NiMn2SnO6 (R3), +1.5% biaxial strain in the (0001) plane | MACE-MPA-0 (machine-learned potential) | mean atomic volume: 11 Å3/atom
SnWO5 (Pm) | DFT (PBEsol) | mean atomic volume: 14 Å3/atom
ordered Si0.5Ge0.5 (C2/m) | GFN1-xTB (tight binding) | K0: 77 GPa
ZrSnSe4, 2D form | r2SCAN meta-GGA | electron work function: 6.1 eV
spinel MgRh2O4 | DFT (PBEsol) | calculated Eg: 1.0 eV
rock-salt SrSe (Fm-3m) | r2SCAN meta-GGA | K0: 45 GPa [experimental value: bulk modulus 45 GPa]
Y3CdAlS7 (P63), +1.5% biaxial strain in the (0001) plane | PET-MAD-S 1.6 (machine-learned potential) | strain-induced change in total energy: 2.670 meV atom⁻¹ | average of the two in-plane principal stresses (tension taken as positive): 1.302 GPa
Cs2PbF6 (Fm-3m), at 2 GPa | r2SCAN meta-GGA | a: 8.919 Å | crystal density: 5.495 g/cm3 | mean nearest-neighbor separation: 2.317 Å | minimum first-shell distance around Pb: 2.077 Å | maximum distance from Pb to its first-shell neighbors: 2.077 Å | (V − V0)/V0: -9.421 %
NbWMo2Se8 (P3m1), at 4 GPa | GFN1-xTB (tight binding) | mean density of states in a window of roughly ±0.4 eV centred on EF: 0.289 states/eV per atom
ZrSiC2 (P63mc), +3% biaxial strain in the (0001) plane, other dimensions held | DFT (PBEsol) | mean nearest-neighbor separation: 2.002 Å | minimum first-shell distance around Si: 1.913 Å | maximum distance from Si to its first-shell neighbors: 2.036 Å
Sb2WO6 (Aea2), +4.5% biaxial strain in the (010) plane, other dimensions held | DFT (PBEsol) | mean nearest-neighbor separation: 1.928 Å | minimum first-shell distance around Sb: 2.035 Å | maximum distance from Sb to its first-shell neighbors: 2.810 Å
ordered W0.5Mo0.5S2, 2D form | DFT (PBEsol) | ionisation energy: 5.9 eV
hexagonal close-packed Ti, +1.5% biaxial strain in the (0001) plane | GFN1-xTB (tight binding) | mean atomic volume: 19 Å3/atom [experimental value: unstrained Ti (P63/mmc): volume 17.64 Å³/atom (diffraction)]
cubic K2SiF6 (Fm-3m), +3% uniaxial strain along [111] | HSEsol | calculated Eg^dir: 9.659 eV [experimental value: unstrained K2SiF6 (Fm-3m): optical gap 9.6 eV (powder, 7.3 K, exciton peak in synchrotron VUV luminescence excitation spectrum)]
WMo2S4Se2 (Cm), -0.75% uniaxial strain along [010] | GFN1-xTB (tight binding) | directional harmonic mean hole mass ⟨1/mh*⟩⁻¹: 1.289 m_e
Al3Sb2As (P3m1) | DFT (PBEsol) | average electron effective mass: 0.10 m_e
rock-salt GaTe (Fm-3m) | PBE+D3(BJ) | crystal density: 6.694 g/cm3 | mean nearest-neighbor separation: 2.903 Å | a: 5.807 Å | closest interatomic contact involving gallium: 2.903 Å [experimental value: GaTe (monoclinic, C2/m): density 5.44 g/cm³]
PbSb2O6-type SrSb2O6 | MS2 | average electron effective mass: 0.40 m_e
K2CdSiSe4 (I-4), +1.5% uniaxial strain along [110] | DFT (PBE) | c lattice constant: 8.811 Å | crystal density: 3.563 g/cm3 | mean nearest-neighbor separation: 2.613 Å | minimum first-shell distance around Se: 2.303 Å | maximum distance from Se to its first-shell neighbors: 2.306 Å | mean transverse strain ε_trans: -0.789 %
HfNbO4 (I41/amd) | revPBE (remark: doubtful: the average over energy may be far from the value at the Fermi level itself, and can even change the other way) | mean density of states in a window of roughly ±0.4 eV centred on EF: 0.625 states/eV per atom
ordered AlTe0.5Se0.5, 2D form | PBEsol+D3(BJ) (remark: doubtful: it includes the strain energy of another functional's geometry) | formation energy: -0.3 eV/atom
MoSiC2 (P-4m2) | PET-MAD-S 1.6 (machine-learned potential) | lowest Γ-point phonon frequency excluding acoustic modes (imaginary reported as negative): 215.6 cm^-1
ordered Y3Sc0.5Al0.5N4 (R-3m) | PET-OMAD-S (machine-learned potential) (remark: without LO-TO splitting) | maximum zone-center phonon frequency (no LO-TO splitting): 605 cm^-1
Cs2SiS4 (C2/m) | DFT (PBE) | average electron effective mass: 2.80 m_e